Simulation summary

Task: estimate the DFT (r2SCAN) result for Ta2Ti2C3 (R-3m, No. 166).
Answer: volume 11.8 Å³ per atom

Task: estimate the DFT (r2SCAN) result for Pt3Pa (P6_3/mmc, No. 194).
Answer: volume 18.0 Å³ per atom

Task: estimate the hybrid DFT (HSE06) result for Ti3Sr2O8 (C2/m, No. 12).
Answer: volume 13.2 Å³ per atom

Q: What does DFT (r2SCAN) give for PdMn3 (P-4m2, No. 115)?
A: The volume is 14.8 Å³ per atom.

Q: What does r²SCAN+rVV10 give for bismuth diselenide (BiSe2) (C2/m, No. 12)?
A: The volume is 27.8 Å³ per atom.

Q: What does DFT (r2SCAN) give for Pd5Ag2Sb (I4/mmm)?
A: The volume is 16.1 Å³ per atom.

Q: What does hybrid DFT (HSE06) give for ScNa3Br6 (P-31c, No. 163)?
A: The volume is 30.7 Å³ per atom.
Experiment gives it a volume of 29.78 Å³/atom (diffraction).

Task: estimate the r²SCAN+rVV10 result for Mg2BaSe3 (Cmcm, No. 63).
Answer: volume 25.7 Å³ per atom

Task: estimate the DFT (r2SCAN) result for La6Rh3Pd (R3).
Answer: volume 26.9 Å³ per atom

Task: estimate the r²SCAN+rVV10 result for strontium bismuth tantalum oxide (SrBi2Ta2O9) (I4/mmm, No. 139).
Answer: volume 13.3 Å³ per atom
Experimentally, it has a volume of 13.85 Å³/atom (diffraction).

Q: What does DFT (r2SCAN) give for In2Hf6N (Fm-3m, No. 225)?
A: The volume is 19.4 Å³ per atom.

Q: What does r²SCANh give for CaTi2SnO6 (Amm2)?
A: The volume is 12.8 Å³ per atom.

Q: What does r²SCAN+rVV10 give for SnCdLi2Se4 (Pmn2_1, No. 31)?
A: The volume is 25.8 Å³ per atom.
Measurements on SnCdLi2Se4 (Pna21) find a volume of 25.80 Å³/atom (293 K, diffraction).

Task: estimate the DFT (r2SCAN) result for ZnSnSbP (Cc).
Answer: volume 26.7 Å³ per atom

Q: What does DFT (r2SCAN) give for SmMn6Sn6 (P6/mmm)?
A: The volume is 19.9 Å³ per atom.

Q: What does r²SCAN+rVV10 give for BiPt2Ho5 (I4/mcm, No. 140)?
A: The volume is 25.1 Å³ per atom.